DFT results

According to r2SCAN+rVV10, SnTiF8 (space group P4/mmm, no. 123) has a computed least direct gap of 3.35 eV.
According to HSE06, Na2RaSb2 (space group I4/mmm) has a computed least direct gap of 0.42 eV.
At the HSE06 level, MgLiN (space group P4/nmm, no. 129) shows a computed least direct gap of 3.52 eV. Experiment gives MgLiN (alloy, Fm-3m) a band gap of 3.2 eV (photoacoustic spectroscopy).
According to HSE06, HfTeSe (space group P3m1) has a computed least direct gap of 1.37 eV.
At the HSE06 level, AlInMnTe4 (space group I-4, no. 82) shows a computed least direct gap of 2.04 eV.
According to PBE, chalcopyrite MgSiAs2 (space group I-42d, no. 122) has a computed least direct gap of 1.26 eV. In experiments on it, the band gap is 1.83 eV.
According to HSE06, Au2O3 (space group Fdd2, no. 43) has a computed least direct gap of 2.90 eV, a density of 11.04 g/cm³ and an energy above competing phases of 80 meV/atom. In the lab, it shows a density of 10.61 g/cm³.
According to HSEsol, pyrite-type PtP2 (space group Pa-3, no. 205) has a computed least direct gap of 2.23 eV, a density of 9.40 g/cm³ and an energy above competing phases of -384 meV/atom. In experiments on it, the density is 9.01 g/cm³ (298 K).
At the HSE06 level, Rb2SeF6 (space group Fm-3m, no. 225) shows a computed least direct gap of 5.76 eV.
At the HSE06 level, ReCuN2 (space group P-6m2, no. 187) shows a computed least direct gap of 1.39 eV.
At the HSE06 level, MnSbO4 (space group P-1, no. 2) shows a computed least direct gap of 2.83 eV.
According to HSE06, YBa2O3Cl (space group P4/nmm, no. 129) has a computed least direct gap of 4.95 eV.
At the HSE06 level, In2SrP2 (space group P63/mmc, no. 194) shows a computed least direct gap of 0.97 eV, a density of 4.79 g/cm³ and an energy above competing phases of -61 meV/atom.
According to HSE06, LiGeN2 (space group Pna21, no. 33) has a computed least direct gap of 0.90 eV and a density of 3.81 g/cm³.
At the r2SCAN+U level, Cs9Mn5F24 (space group Pmmm) shows a computed least direct gap of 1.31 eV.
According to HSE06, Be3(SO4)2Cl2 (space group I-42d) has a computed least direct gap of 7.46 eV, a density of 1.61 g/cm³ and an energy above competing phases of 23 meV/atom.